Within rMS-RPBEl, HfTiP (P-62m, No. 189) (under uniaxial strain of -1% in the [11-20] direction) is found to have an atomic volume of 16 Å^3/atom. Within rVV10, Zr5SSe9 (P3m1) (at 1.5 GPa) is found to have an atomic volume of 25 Å^3/atom. NiPtSi2 (Pmn21, No. 31) was studied in DFT-r2SCAN, where its DOS within ~0.2 eV of E_F equals 0.243 states/eV per atom. ScAgSe2 (P-3m1, No. 164) ((10-10)-plane biaxial strain: +1.5%) was studied in mBJ, where its reciprocal of the direction-averaged inverse hole effective mass equals 0.360 m₀. Nb4Mo2Co7 (R3m) (+2.4% biaxial strain in the (0001) plane) was studied in MACE-MPA-0 (machine-learned potential), where its elastic strain energy equals 15.35 meV/atom and its mean in-plane stress (negative in compression) equals 7.311 GPa. C14H10B2Cl4O4 (P-1, No. 2) was studied in r2SCAN+D3(BJ) (remark: doubtful: two programs disagree under rVV10), where its cell length a equals 7.520 Å. Within DFT (LDA), AuZn5 (P21/m, No. 11) ((010)-plane biaxial strain: -1.5%) is found to have a DOS within ~0.4 eV of E_F of 0.255 states/eV per atom. Ir8Te5S7 (P1, No. 1) ((001)-plane biaxial strain: -2.4%) was studied in DFT-PBEsol, where its atomic volume equals 18 Å^3/atom. PbGe2Cl6 (C2/m) (-1% uniaxial strain along [100]) was studied in PBE0, where its calculated smallest valence-to-conduction band gap at the same k-point equals 4.390 eV. Within rev-vdW-DF2, ZrW4Se10 (P-3m1, No. 164) is found to have a DOS within ~0.4 eV of E_F of 0.452 states/eV per atom. Within r2SCAN+rVV10, Nb3CN2 (Immm, No. 71) (applied [010]–[001] shear of +3%) is found to have a DOS within ~0.2 eV of E_F of 0.353 states/eV per atom. Within DFT-r2SCAN, Pd5Cu4 (I4/mmm, No. 139) ((100)-plane biaxial strain: +2%) is found to have a c-axis length of 3.774 Å, a ρ of 10.52 g/cm3, a mean nearest-neighbour distance of 2.640 Å, a minimum first-shell coordination distance d_min of Pd of 2.616 Å, a longest Pd–neighbour distance in the first coordination sphere of 2.871 Å and a lattice strain Δd/d_0 of the (100) planes of -1.833 %. Within DFT-r2SCAN, Sn3PbTe4 (Pm-3m) (at 1.5 GPa) is found to have an atomic volume of 32 Å^3/atom. Within r2SCAN+D3(BJ), WTiS4 (P-6m2, No. 187) is found to have a DOS within ~0.2 eV of E_F of 0.282 states/eV per atom, a Voigt–Reuss–Hill shear modulus of 32.93 GPa, a Hill-averaged Young's modulus of 82.64 GPa, an elastic tensor component C11 of 205.6 GPa, an elastic tensor component C12 of 62.89 GPa and an elastic tensor component C13 of 9.53 GPa. AgIn2PSe2 (I-4m2, No. 119) was studied in PET-OMat-S (machine-learned potential), where its formation enthalpy equals -0.4 eV atom⁻¹. Within PET-OMat-S (machine-learned potential), Cu2HgSnSSe3 (Aem2) is found to have a formation enthalpy of -0.3 eV atom⁻¹. BaNi3Si (P4/nmm, No. 129) was studied in SevenNet-0 (machine-learned potential) (remark: without LO-TO splitting), where its highest phonon wavenumber at q = 0 (without LO–TO splitting) equals 366 cm⁻¹. Within DFT-PBEsol, Ta2Ir5Rh (Amm2, No. 38) is found to have a ρ of 20.28 g/cm3, a mean nearest-neighbour distance of 2.719 Å, a cell length a of 4.436 Å, a length of lattice vector b of 5.516 Å, a c-axis length of 9.541 Å and an average of the 12 shortest interatomic distances from the Rh site of 2.739 Å. Ca5Cd2 (C2/c) was studied in DFT-PBEsol, where its ρ equals 3.016 g/cm3, its mean nearest-neighbour distance equals 3.239 Å, its cell length a equals 16.44 Å, its length of lattice vector b equals 6.356 Å, its c-axis length equals 9.062 Å and its interaxial angle β in the conventional cell equals 98.40 deg. Within HSE06+D3(BJ), C14H16N2S6 (P-1, No. 2) (pressure: 4 GPa) is found to have a CBM effective mass of 1.30 m₀. Within DFT-HSE06, Al4InGaP4As2 (Cm) (+4.5% uniaxial strain along [001]) is found to have a calculated E_g of 1.9 eV. Within evGW@r2SCAN, LiZn2ScO4 (Aem2, No. 39) is found to have a calculated E_g of 5.5 eV. Within revTPSS, BaPbSn2O6 (Amm2, No. 38) is found to have a calculated smallest valence-to-conduction band gap at the same k-point of 1.677 eV. Within DFT-PBEsol, CsNa2P (Fm-3m, No. 225) is found to have a lowest ω_opt(Γ) (< 0 if imaginary) of 81.89 cm⁻¹ and a n_e − n_o of 0.000. La3B2C2O2 (C2/m, No. 12) was studied in DFT (LDA), where its DOS within ~0.2 eV of E_F equals 0.281 states/eV per atom. BaLaFe2O5 (P4/mmm, No. 123) (spin-unpolarized) was studied in DFT-PBEsol, where its atomic volume equals 12 Å^3/atom. Within DFT-r2SCAN, NbRu2 (P63/mmc, No. 194) is found to have a DOS within ~0.4 eV of E_F of 0.989 states/eV per atom. KRuO3 (P21/c) (+1% biaxial strain in the (001) plane, other dimensions held) was studied in DFT-PBEsol, where its mean in-plane stress (negative in compression) equals 0.662 GPa. SrSnP2O8 (C2/m) was studied in DFT-r2SCAN, where its formation enthalpy equals -2.6 eV atom⁻¹. Within DFT-PBEsol, Yb3InC (Pm-3m) (-1.5% uniaxial strain along [111]) (remark: doubtful: two programs disagree under PBEsol) is found to have an atomic volume of 24 Å^3/atom. C14H4S12 (P-1, No. 2) (pressure: 2 GPa) was studied in r2SCAN+rVV10, where its atomic volume equals 14 Å^3/atom. Measurements on C14H4S12 (P-1) at ambient pressure find a volume of 15.67 Å³/atom (292 K, diffraction). Within DFT-PBEsol, MnFe3Al2 (Cmmm, No. 65) (pressure: 8 GPa) is found to have a longest Mn–neighbour distance in the first coordination sphere of 2.415 Å and a ΔV/V_0 of -3.484 %.